{"formula": "anatase-type tin dioxide", "sg": "I4₁/amd", "xc": "PBEsol", "remark": "doubtful", "direction-averaged hole mass m_h (harmonic mean) [m0]": 3.866}
{"formula": "NbSi₆C₇", "sg": "R3m", "xc": "MACE-MPA-0 (machine-learned potential)", "Hill shear modulus [GPa]": 128.7, "Hill Young's modulus E_H [GPa]": 319.0, "stiffness matrix element C11 [GPa]": 390.1, "stiffness matrix element C12 [GPa]": 126.4, "stiffness matrix element C13 [GPa]": 90.86, "stiffness matrix element C33 [GPa]": 436.8}
{"formula": "moissanite-6H (silicon carbide)", "observed": "formation enthalpy = -65.2 kJ/mol (6H, 298 K)", "xc": "PET-MAD-S 1.6 (machine-learned potential)", "remark": "doubtful: it includes the strain energy of another functional's geometry", "ΔH_f [eV atom⁻¹]": -0.3}
{"formula": "InBNSb", "sg": "Cm", "xc": "r2SCAN", "density of states within about 0.2 eV of the Fermi energy [states/eV per atom]": 0.404, "⟨v_F⟩ [10⁵ m/s]": 5.822}
{"formula": "GeSi5", "sg": "Imm2", "xc": "GFN1-xTB (tight binding)", "remark": "without LO-TO splitting", "highest-frequency Γ mode without LO–TO splitting [cm^-1]": 440}
{"formula": "GeSe (germanium selenide)", "case": "two-dimensional structure, +0.75% in-plane biaxial strain", "xc": "r2SCAN+rVV10", "conduction-band effective mass [m0]": 0.19}
{"formula": "Zn2SSe", "sg": "P-4m2", "case": "+2.4% uniaxial strain along [001], other dimensions held", "xc": "Stillinger-Weber (force field)", "total energy per atom referenced to zero strain [meV per atom]": 4.821, "uniaxial stress σ (positive in tension) [GPa]": 2.962}
{"formula": "ordered Sn₀.₂₅Si₀.₇₅", "sg": "P3m1", "case": "using the GeSi₃ cell parameters", "xc": "r2SCAN", "density of states within about 0.2 eV of the Fermi energy [states/eV per atom]": 0.073}
{"formula": "barium strontium titanium oxide (Ba₂SrTi₃O₉)", "sg": "Cmmm", "case": "+1% biaxial strain parallel to (001)", "xc": "rigid-ion Morse (force field)", "mean atomic volume [Å³ per atom]": 13}
{"formula": "K₂FCl", "sg": "P4/mmm", "xc": "HSE06", "computed min. direct gap [eV]": 6.964}
{"formula": "InBPAs", "sg": "Pmm2", "xc": "PBEsol", "polycrystalline transverse sound velocity [km/s]": 2.866, "Debye temperature from elastic constants [K]": 358.8}
{"formula": "ordered W₀.₅Mo₀.₅O₃", "sg": "P2₁", "xc": "PET-MAD-S 1.6 (machine-learned potential)", "remark": "without LO-TO splitting", "highest-frequency Γ mode without LO–TO splitting [cm^-1]": 988}
{"formula": "Zn₂PI", "sg": "P-6m2", "xc": "PBEsol", "lowest ω_opt(Γ) (< 0 if imaginary) [cm^-1]": 11.27}
{"formula": "ruthenium palladium nickel silicide (RuPdNi₂Si₄)", "sg": "Pm", "case": "+0.75% uniaxial strain parallel to [010]", "xc": "PBEsol", "density of states within about 0.2 eV of the Fermi energy [states/eV per atom]": 0.259, "total energy per atom referenced to zero strain [meV per atom]": 0.356, "uniaxial stress σ (positive in tension) [GPa]": 0.911}
{"formula": "Cu2O", "sg": "Pn-3m", "case": "+2.4% biaxial strain in the (111) plane", "xc": "PBE", "total energy per atom referenced to zero strain [meV per atom]": 2.364}
{"formula": "beta-silicon nitride", "sg": "P6₃/m", "observed": "highest zone-centre phonon = 1047 cm⁻¹ (Raman)", "xc": "SevenNet-l3i5 (machine-learned potential)", "remark": "without LO-TO splitting", "highest-frequency Γ mode without LO–TO splitting [cm^-1]": 1017}
{"formula": "tantalum aluminum carbide (Ta₅Al₂C₃)", "sg": "R-3m", "xc": "SevenNet-l3i5 (machine-learned potential)", "ΔH_f [eV atom⁻¹]": -0.6}
{"formula": "Bi₆Cd₄ICl", "sg": "C2", "xc": "PET-OMat-S (machine-learned potential)", "K_0 [GPa]": 15}
{"formula": "NiCoGeSi", "sg": "Pmn2₁", "xc": "PBE", "unit cell dimension a [Å]": 3.248, "lattice constant b [Å]": 5.323, "lattice parameter c [Å]": 5.877, "mass density [g/cm^3]": 7.136, "mean NN distance [Å]": 2.308, "minimum first-shell distance around Co [Å]": 2.355}
{"formula": "CoPd intermetallic", "sg": "P-6m2", "case": "+1.5% uniaxial strain parallel to [0001]", "xc": "PBEsol", "unit cell dimension a [Å]": 2.643, "lattice parameter c [Å]": 4.249, "mass density [g/cm^3]": 10.69, "mean NN distance [Å]": 2.616, "minimum first-shell distance around Pd [Å]": 2.616, "longest Pd bond length in the first coordination shell [Å]": 2.643}
{"formula": "hcp Co", "sg": "P63/mmc", "case": "-1.5% biaxial strain in the (0001) plane", "xc": "MEAM (force field)", "lowest ω_opt(Γ) (< 0 if imaginary) [cm^-1]": 154.6}
{"formula": "Nb₂W₂SeTe₇", "sg": "Pm", "xc": "optB88-vdW", "computed bandgap [eV]": 0.0}
{"formula": "tantalum niobium nitride (TaNb₂N₃)", "sg": "C2/m", "xc": "r2SCAN+rVV10", "density of states within about 0.4 eV of the Fermi energy [states/eV per atom]": 0.166}
{"formula": "chromium molybdenum nitride (CrMoN₂)", "sg": "P-3m1", "case": "P-3m1 configuration, 62% heteroatomic pairs", "xc": "r2SCAN", "remark": "doubtful", "largest on-site spin moment [μB]": 1.992}
{"formula": "OsSnO", "sg": "Pmn21", "case": "+1.2% biaxial strain in the (001) plane", "xc": "MACE-MPA-0+D3(BJ) (machine-learned potential)", "mean atomic volume [Å³ per atom]": 15}
{"formula": "CuS (copper monosulfide)", "sg": "P4₂/mmc", "case": "pressurized to 5 GPa", "observed": "CuS (covellite, P63/mmc) at ambient pressure: density = 4.682 g/cm³ (X-ray)", "xc": "PBE", "unit cell dimension a [Å]": 3.394, "lattice parameter c [Å]": 5.994, "mass density [g/cm^3]": 4.599, "mean NN distance [Å]": 2.264, "minimum first-shell distance around Cu [Å]": 2.264, "longest Cu bond length in the first coordination shell [Å]": 2.264}
{"formula": "ordered Si₀.₅Ge₀.₅", "sg": "P-6m2", "case": "-2% uniaxial strain parallel to [11-20]", "xc": "GFN1-xTB (tight binding)", "mean atomic volume [Å³ per atom]": 23}
{"formula": "iron vanadium arsenide (FeVAs₂)", "sg": "P-3m1", "xc": "PBEsol", "ΔH_f [eV atom⁻¹]": -0.3}
{"formula": "NbSSe", "sg": "P-6m2", "case": "-3% uniaxial strain parallel to [0001]", "xc": "PBE+D3(BJ)", "remark": "doubtful", "density of states within about 0.4 eV of the Fermi energy [states/eV per atom]": 0.696}
{"formula": "Fe₆Co₆PtNi intermetallic", "sg": "P4mm", "case": "+3% uniaxial strain parallel to [100]", "xc": "MACE-MPA-0 (machine-learned potential)", "total energy per atom referenced to zero strain [meV per atom]": 3.748, "uniaxial stress σ (positive in tension) [GPa]": 3.132}
{"formula": "zinc-blende GaSb", "sg": "F-43m", "observed": "highest zone-centre phonon = 226 cm⁻¹ (by Raman scattering, on a bulk sample)", "xc": "LDA", "remark": "without LO-TO splitting", "highest-frequency Γ mode without LO–TO splitting [cm^-1]": 227}
{"formula": "ordered Hf₀.₂₅Zr₀.₇₅O₂", "sg": "C222", "case": "+2.25% biaxial strain parallel to (001)", "xc": "LDA", "computed bandgap [eV]": 3.9}